PBE gives AlInPSb (space group Pmm2, No. 25) (biaxial ε_∥ = +1%, (001) plane) a lowest zone-center optical phonon frequency (negative if imaginary) of 66.00 cm^-1.
PBEsol predicts that BInN4Sc2 (space group Cm, No. 8) (biaxial ε_∥ = -1.5%, (010) plane) (remark: doubtful) has an average high-frequency dielectric constant of 8.074 and an isotropically averaged refractive index n(λ → ∞) of 2.841.
PBEsol gives Cd6S2Se3Te (space group P2, No. 3) (remark: doubtful: the gap is so narrow that the bands may be crossed or inverted) a calculated direct gap E_g,dir of 0.033 eV.
PET-OMat-S (machine-learned potential) gives Si4TaTi2V (space group Pmmm, No. 47) a Voigt–Reuss–Hill shear modulus of 54.70 GPa and a Hill-averaged Young's modulus of 146.4 GPa.
PBEsol gives CaTiO3 (space group P4mm) a conduction-band effective mass of 0.64 m0.
PBE gives HfZrNb2O8 (space group C2/m) (remark: doubtful) an electronic density of states near the Fermi level (within about 0.4 eV) of 0.477 states/eV per atom.
PBE+D3(BJ) gives Bi2OTe2 (space group P4/nmm, No. 129) a cell volume per atom of 27.8 A^3/atom.
r2SCAN gives RuO2 (space group P42/mnm) a heat of formation of -1.22 eV per atom. As measured, RuO2 (P42/mnm) has a formation enthalpy of -305 kJ/mol (tetragonal, 298 K).
r2SCAN gives N2WZr (space group Pmma, No. 51) a D_calc of 11.32 g/cm3, a mean nearest-neighbour (NN) spacing of 2.220 Å, a unit-cell parameter a of 5.865 Å, a unit-cell edge length b of 2.968 Å, a lattice constant c of 5.110 Å and an avg. NN distance at the Zr site (6 neighbors) of 2.292 Å.
PET-OMAD-S (machine-learned potential) gives CdHgSSe (space group R3m, No. 160) (biaxial ε_∥ = -3%, (0001) plane) a strain energy of 13.45 meV/atom and an average in-plane stress (tensile positive) of -2.723 GPa.
r2SCAN gives CSi11 (space group Pm, No. 6) (biaxial ε_∥ = +1%, (001) plane) an electronic density of states near the Fermi level (within about 0.4 eV) of 0.043 states/eV per atom, a strain energy of 2.602 meV/atom and an average in-plane stress (tensile positive) of 2.289 GPa.
PBEsol predicts that a two-dimensional crystal of ordered ZrSe1.5Te0.5 has an electron affinity of 5.50 eV.
HSE06 predicts that 2H-CaGe2 has a calculated E_g of 0.00 eV.
PBE gives N3Sc2Y (space group Immm, No. 71) (remark: without LO-TO splitting) a maximum zone-center phonon frequency (no LO-TO splitting) of 534 cm^-1.
r2SCAN gives C3W2Zr2 (space group R3m, No. 160) (biaxial ε_∥ = +1%, (0001) plane) an electronic density of states near the Fermi level (within about 0.2 eV) of 0.442 states/eV per atom, a strain energy of 3.589 meV/atom and an average in-plane stress (tensile positive) of 4.338 GPa.
HSE06@PBE predicts that La2LuO6Y (space group P3m1, No. 156) (under 6 GPa) has a calculated E_g of 5.62 eV.
PBEsol gives rock-salt InN (space group Fm-3m, No. 225) a cell volume per atom of 12.6 A^3/atom. When InN (P63mc) is measured, the volume is 15.39 Å³/atom (diffraction).
PBE predicts that In3O6Sc (space group R3, No. 146) has a heat of formation of -2.03 eV per atom.
Stillinger-Weber (force field) gives Cd3S5SeZn3 (space group P3m1, No. 156) (under uniaxial strain of +3% in the [11-20] direction) a strain energy of 6.570 meV/atom and a stress along the uniaxial loading direction (positive for tension) of 3.084 GPa.
PBE predicts that C2NiY (space group Amm2, No. 38) has a heat of formation of -0.40 eV per atom.
PBEsol predicts that TiHfSi2 (space group Pmm2) (on the lattice of TiTaSi2) has a mean nearest-neighbour (NN) spacing of 2.584 Å and an avg. NN distance at the Hf site (12 neighbors) of 2.789 Å.
BLYP gives NaNbO2S (space group P4/mmm, No. 123) (under 10 GPa) a calculated E_g of 0.89 eV.
r2SCAN+rVV10 predicts that LaPd5 (space group P6/mmm, No. 191) has a cell volume per atom of 18.2 A^3/atom. Measurements on it find a volume of 17.97 Å³/atom (diffraction).
MACE-MPA-0 (machine-learned potential) gives Cu2Mg3O5 (space group R-3m, No. 166) a cell volume per atom of 9.7 A^3/atom.